Computed values

HgSc4As4Se [R3m] was studied in r2SCAN (remark: without LO-TO splitting), where its highest zone-center phonon equals 304 cm⁻¹.
Within r2SCAN, Fr2Na3I2Br3 [C2/m] (remark: without LO-TO splitting) is found to have a highest zone-center phonon of 173 cm⁻¹.
Within PBEsol, Sn6S2Se3Te [P2/m] (remark: without LO-TO splitting) is found to have a highest zone-center phonon of 203 cm⁻¹.
Cd5SSe3Te [R3m] was studied in PBEsol (remark: without LO-TO splitting), where its highest zone-center phonon equals 273 cm⁻¹.
Within PBEsol, AgCNS [R3m] (remark: without LO-TO splitting) is found to have a highest zone-center phonon of 2192 cm⁻¹. As measured, AgCNS (C2/c) has a highest zone-centre phonon of 2150 cm⁻¹ (powder, Raman).
Within PET-MAD-S 1.6 (machine-learned potential), the Zr-Pt-Ga compound ZrPtGa [P6_3/mmc] (ε_[11-20] = +1.5%, uniaxial) (remark: without LO-TO splitting) is found to have a highest zone-center phonon of 257 cm⁻¹.
Within HSE03, the W-Ru compound WRu3 [Pm-3m] (remark: without LO-TO splitting) is found to have a highest zone-center phonon of 189 cm⁻¹.
Within PBEsol, Heusler FeCo2Ge [Fm-3m] (remark: without LO-TO splitting) is found to have a highest zone-center phonon of 253 cm⁻¹.
Within HISS, CaCuRuGe2 [I-4m2] (remark: without LO-TO splitting) is found to have a highest zone-center phonon of 253 cm⁻¹.
SrCdAsI [R-3m] (+1% equibiaxial strain in (0001)) was studied in r2SCAN+D3(BJ) (remark: without LO-TO splitting), where its highest zone-center phonon equals 181 cm⁻¹.
the La-Co-Al compound La2Co2Al [Immm] was studied in MACE-MPA-0 (machine-learned potential) (remark: doubtful: it relaxed to a cell whose proportions differ from the given one's by over 8%; without LO-TO splitting), where its highest zone-center phonon equals 271 cm⁻¹.
Within SOGGA, Al2TeSe4 [I4/m] (-2% uniaxial strain along [110]) (remark: without LO-TO splitting) is found to have a highest zone-center phonon of 402 cm⁻¹.
Within PBEsol, Ga2AlNSb2 [P3m1] (remark: without LO-TO splitting) is found to have a highest zone-center phonon of 578 cm⁻¹.
Within PBEsol, the Pd-Al compound Pd3Al [P6_3/mmc] (remark: without LO-TO splitting) is found to have a highest zone-center phonon of 259 cm⁻¹.
cesium barium fluoride (CsBaF3) [R3c] was studied in r2SCAN (remark: without LO-TO splitting), where its highest zone-center phonon equals 377 cm⁻¹.
Ca4Pt2FeNiN2 [I4/mmm] was studied in PBEsol (remark: without LO-TO splitting), where its highest zone-center phonon equals 873 cm⁻¹.
Within r2SCAN, B-Ta2O5 [C2/c] (-1% biaxial strain in the (001) plane) (remark: without LO-TO splitting) is found to have a highest zone-center phonon of 964 cm⁻¹.
tantalum tungsten nitride (TaW2N3) [P6_3mc] was studied in MACE-MPA-0 (machine-learned potential) (remark: without LO-TO splitting), where its highest zone-center phonon equals 500 cm⁻¹.
Within PBEsol, titanium arsenide (Ti6As) [P-31m] (remark: without LO-TO splitting) is found to have a highest zone-center phonon of 360 cm⁻¹.
Within PET-MAD-S 1.6+D3(BJ) (machine-learned potential), Cd5HgSe3Te3 [P3m1] (remark: without LO-TO splitting) is found to have a highest zone-center phonon of 191 cm⁻¹.
Within HSE06, PdIn [Pm-3m] (-0.8% uniaxial strain along [110]) (remark: without LO-TO splitting) is found to have a highest zone-center phonon of 143 cm⁻¹.
Sn3GeS4 [Pm] (on the lattice of Sn3GeSe4) was studied in rVV10 (remark: without LO-TO splitting), where its highest zone-center phonon equals 285 cm⁻¹.
Within MACE-MPA-0+D3(BJ) (machine-learned potential), Lu2HfZrN2O4 [C2] (remark: without LO-TO splitting) is found to have a highest zone-center phonon of 820 cm⁻¹.
Within r2SCAN, PdAg8 [I4/mmm] (remark: without LO-TO splitting) is found to have a highest zone-center phonon of 154 cm⁻¹.